First-principles data

## MgTe2Zn [R3m, #160], (11-20) face, thickness t = 8.8 Å
HSE06@PBE results
computed E_g (direct): 2.905 eV

## Mo (molybdenum) [Im-3m, #229], (110) face, thickness t = 15.6 Å
PW91 results
remark: doubtful: it includes the strain energy of another functional's geometry
E_surf: 2.84 J m⁻²
experimental value: Mo (bcc, Im-3m): mean surface energy = 2.2 J/m²

## AlCoFe2 [P4/mmm, #123]
GGA-PBEsol results
remark: without LO-TO splitting
ω_max(Γ): 333 cm⁻¹

## ClCu4I3 [P-43m, #215]
GGA-PBEsol results
remark: doubtful
directionally averaged long-wavelength refractive index: 2.554

## GaInN2 [Pmc21, #26], (010) face, thickness t = 11.8 Å
HSE06@PBE results
electron affinity (EA): 4.58 eV

## HfNTi [Pmn21, #31]
PET-OMat-S (machine-learned potential) results
Voigt–Reuss–Hill shear modulus: 106.0 GPa
modulus of elasticity (Hill average): 267.5 GPa

## CN6Ti7 [R-3m, #166], Zr at the Ti position (site 4 of 4), Zr doping level: 14.3%
GGA-PBE results
density of states N(E) averaged over approximately E_F ± 0.4 eV: 0.384 states/eV per atom

## Ni (nickel) [Im-3m, #229]
r²SCAN results
total magnetic moment per atom: 0.61 μ_B/atom
experimental value: Ni (bcc, Im-3m): saturation moment per atom = 0.52 μB (film, grown on GaAs(100), thickness up to 3.5 nm)

## AsIn2Sb [Cm, #8], (010) face, thickness t = 13.4 Å
DFT-LDA results
computed band gap: 0.50 eV
experimental value: InAs0.50Sb0.50 (alloy, zinc blende, F-43m): band gap = 0.11 eV (film, 5 K, magneto-infrared transmission)

## Co5Fe3Pt2 [P4/mmm, #123]
GGA-PBE results
formation energy from the elements: -0.06 eV per atom

## GeN8Si5 [I-4, #82], neutral Si vacancy (site 1 of 2), periodic cell with 28 atoms
PBE+D3 results
total magnetic moment per cell: 4 μ_B
maximum local spin moment: 0.482 μ_B

## Ta2O5 [Cmmm], (010) surface, 6.6 Å film
HSE06@PBE results
computed E_g (direct): 4.732 eV
experimental value: bulk Ta2O5 (Amm2): band gap = 4.0 eV (powder, diffuse reflectance)

## WMoSi4 [C2/m], (100) surface, 11.7 Å film
GGA-PBE results
density of states N(E) averaged over approximately E_F ± 0.2 eV: 0.404 states/eV per atom

## Al4GaP5 [I-4, #82]
HSE06@PBE results
computed E_g (direct): 2.787 eV

## Al3O6Sc [R3, #146]
HSE results
computed band gap: 7.22 eV

## C3Si [Cc, #9]
r²SCAN results
ρ_calc: 3.579 g/cm³
mean distance to the closest neighbouring atom: 1.652 Å
length of lattice vector a: 6.630 Å
b: 4.939 Å
cell length c: 4.858 Å
angle between the a and c axes of the conventional cell: 131.6 deg